1. tetragonal Ba2LiSbO4 (P4/mmm): SevenNet-0 (machine-learned potential) formation energy -1.89 eV/atom
2. rhombohedral GePb4C5 (R3m): DFT (LDA) (remark: doubtful: it includes the strain energy of another functional's geometry) formation energy 1.29 eV/atom
3. tetragonal MgAg2SiSe4 (I-4): DFT-PBEsol formation energy -0.49 eV/atom
4. orthorhombic PbSnCl6 (Pmma): DFT (r2SCAN) (remark: doubtful: it includes the strain energy of another functional's geometry) formation energy -0.91 eV/atom
5. monoclinic Ta3NbO10 (Pm): DFT-PBEsol formation energy -2.83 eV/atom
6. tetragonal Pr2MgSnO6 (P4/mmm): DFT-PBEsol formation energy -2.62 eV/atom
7. Ta2TiW2C5 (C2/m): DFT-PBEsol formation energy -0.45 eV/atom
8. tetragonal LuZnTlC2 (P-4m2): rev-vdW-DF2 formation energy 0.77 eV/atom
9. GaBNP (R3m): PBE+D3 formation energy -0.46 eV/atom
10. orthorhombic Cu2NiSn (Amm2): revTPSS (remark: doubtful: it includes the strain energy of another functional's geometry) formation energy -0.12 eV/atom [expt.: Cu2NiSn (alloy, Fm-3m): formation enthalpy -56.39 kJ/mol (298 K, tin solution drop calorimetry)]
11. rhombohedral LaGaIn2O6 (R3): MACE-MPA-0+D3(BJ) (machine-learned potential) formation energy -2.31 eV/atom
12. monoclinic Cu2Ga2S3Se (C2): DFT-PBEsol formation energy -0.57 eV/atom